Formula; Space group; Functional; Result; experiment
SiAsSe; Pnna; r2SCAN and r2SCAN+rVV10; "high-frequency dielectric constant 7.55; phonon contribution to the static permittivity 1.81; refractive index (RI) 2.75; birefringence δ 0.488; sub-gap reflectivity R 0.218; αe 12.1 Å³ per formula unit"; -
CaNbO₂N; Pmc2₁; r2SCAN meta-GGA; "high-frequency dielectric constant 6.21; phonon contribution to the static permittivity 43.1; refractive index (RI) 2.49; birefringence δ 0.311; sub-gap reflectivity R 0.183; αe 9.41 Å³ per formula unit"; -
MoSe2; P-6m2; HSE06 hybrid DFT; "high-frequency dielectric constant 10.9; refractive index (RI) 3.31; birefringence δ 1.660; sub-gap reflectivity R 0.287; αe 12.4 Å³ per formula unit"; "MoSe2 (2H, P63/mmc): electronic permittivity 17.1 (in the basal plane, infrared reflectivity), refractive index 3.26 (at 400 nm, Kramers-Kronig reflectivity); MoSe2 (layered, uniaxial, P63/mmc): size of the birefringence 1.44 (at 1550 nm, optically negative, spectroscopic ellipsometry)"
Be₂(BO₃)F; R-3c; r2SCAN meta-GGA; "high-frequency dielectric constant 2.21; phonon contribution to the static permittivity 1.89; refractive index (RI) 1.49; birefringence δ 0.112; sub-gap reflectivity R 0.038; αe 4.88 Å³ per formula unit"; -
BaMnMoO6; P312; r2SCAN+U and HSE06; "high-frequency dielectric constant 4.59; refractive index (RI) 2.14; birefringence δ 0.456; sub-gap reflectivity R 0.132; αe 16.8 Å³ per formula unit; maximum polar LO phonon wavenumber 744 cm^-1"; -
BaIn₂Te₄; I422; HSE06 hybrid DFT; "high-frequency dielectric constant 7.45; refractive index (RI) 2.73; birefringence δ 0.433; sub-gap reflectivity R 0.215; αe 42.6 Å³ per formula unit"; -
Li₂C₂N₈·2H₂O; P-1; r2SCAN and r2SCAN+rVV10; "high-frequency dielectric constant 2.52; phonon contribution to the static permittivity 1.27; refractive index (RI) 1.59; birefringence δ 0.286; sub-gap reflectivity R 0.051; αe 14.1 Å³ per formula unit"; -
Ba₃HfSn₂O₉; P-3m1; r2SCAN meta-GGA; "high-frequency dielectric constant 4.24; phonon contribution to the static permittivity 16.7; refractive index (RI) 2.06; birefringence δ 0.001; sub-gap reflectivity R 0.120; αe 26.5 Å³ per formula unit"; -
LuNbO₄; P2/c; HSE06 hybrid DFT; "high-frequency dielectric constant 4.40; refractive index (RI) 2.10; birefringence δ 0.073; sub-gap reflectivity R 0.126; αe 8.97 Å³ per formula unit"; -
AgInAl₄Te₈; C2; HSE06 hybrid DFT; "high-frequency dielectric constant 7.49; refractive index (RI) 2.74; birefringence δ 0.018; sub-gap reflectivity R 0.216; αe 72.9 Å³ per formula unit"; -
MgCdO₂; Pmmn; HSE06 hybrid DFT; "high-frequency dielectric constant 4.01; refractive index (RI) 2.00; birefringence δ 0.082; sub-gap reflectivity R 0.112; αe 5.39 Å³ per formula unit"; -
Zn₂V₃O₈; P1; r2SCAN+U and HSE06; "high-frequency dielectric constant 4.84; phonon contribution to the static permittivity 19.3; refractive index (RI) 2.20; birefringence δ 0.386; sub-gap reflectivity R 0.141; αe 18.9 Å³ per formula unit"; -
Co₂GeO₃; P-1; r2SCAN+U and HSE06; "high-frequency dielectric constant 5.04; phonon contribution to the static permittivity 6.13; refractive index (RI) 2.24; birefringence δ 0.274; sub-gap reflectivity R 0.147; αe 10.3 Å³ per formula unit"; -
BaZn(CO3)F2; P63/m; r2SCAN meta-GGA; "high-frequency dielectric constant 2.79; phonon contribution to the static permittivity 7.59; refractive index (RI) 1.67; birefringence δ 0.105; sub-gap reflectivity R 0.063; αe 8.92 Å³ per formula unit"; -
Sr₄SbAsO; I4mm; HSE06 hybrid DFT; "high-frequency dielectric constant 6.75; refractive index (RI) 2.60; birefringence δ 0.049; sub-gap reflectivity R 0.197; αe 31.8 Å³ per formula unit"; -
Nd₂WO₆; P2₁2₁2₁; HSE06 hybrid DFT; "high-frequency dielectric constant 4.10; refractive index (RI) 2.03; birefringence δ 0.029; sub-gap reflectivity R 0.115; αe 15.6 Å³ per formula unit"; -